Computed values

According to r2SCAN+U, the (100) surface of AlVO3 in R-3 has an E_ads(H) on an anion of -0.19 eV.

According to r²SCAN, LaCu2Al3 in P6/mmm has a B_0 of 99 GPa.

According to HSE06+TS (on r2SCAN+rVV10's structures), WSeS in No. 164 (scheme: MBD-FI, parts: layers) has a HSE06+TS exfoliation energy of 33.4 meV Å⁻².

According to r²SCAN, a (301)-oriented Fe4Co5 surface in No. 139 has a surface energy per unit area of 2.6 J m-2.

At the HSE06 level, SrSn3Se4 in Pm shows a theoretical bandgap of 0.9 eV.

At the r2SCAN+U level, KV4O9 in No. 7 shows a D_calc of 3.24 g/cm^3 and an energy above the convex hull of competing phases of 57 meV/atom.

At the the study of a defect in DD-RSH-CAM (with r2SCAN+rVV10's lattice and size correction) level, the point defect F_{i} in Ag3InGa2Se6 in No. 82 shows an E_C − E_D (DD-RSH-CAM) of 1.21 eV, an acceptor charge transition level (CTL) of the defect above E_V in DD-RSH-CAM of 0.55 eV and a distance of the deepest charge transition level from the closer band edge, calculated with DD-RSH-CAM of 0.55 eV.

At the r²SCAN level, the point defect Mg_{i} in Fe3AlSi2 in No. 123 (remark: with one Fe atom pushed out of its site, with the framework broken) shows a binding energy of an extra magnesium atom to the host lattice of -5.18 eV.

According to r2SCAN+rVV10, a (130)-oriented RbGd2AgS4 surface in No. 63 has a surface energy per unit area of 0.6 J m-2.

At the r²SCAN level, a (111)-oriented YSc3O6 surface in No. 206 shows a VBM depth below vacuum of 6.1 eV.

At the r²SCAN level, Mn3Pt7 in No. 65 shows a volume of 15 Å³/atom.

According to r2SCAN+D3, HoTe3 in No. 63 has a volume of 30 Å³/atom. When it is measured, the volume is 29.07 Å³/atom (300 K, diffraction).

According to r²SCAN, Dion–Jacobson CsBa2Nb3O10 has a net magnetic moment μ of 0.0 μB/atom.

According to the Wannier-Mott model (on r2SCAN's masses and permittivity), defect chalcopyrite ZnGa2Te4 (remark: by the Wannier-Mott model) has a theoretical exciton binding energy included in the optical gap of 0.02 eV.

At the r²SCAN level, a (111)-oriented Ga4GeS4 surface in No. 205 (remark: may be polar) shows a surface energy per unit area of 0.8 J m-2.

At the HSE06 level, CuInSiTe4 in I-4 shows a theoretical minimum direct band gap of 1.86 eV and a theoretical band gap including spin-orbit coupling of 1.51 eV.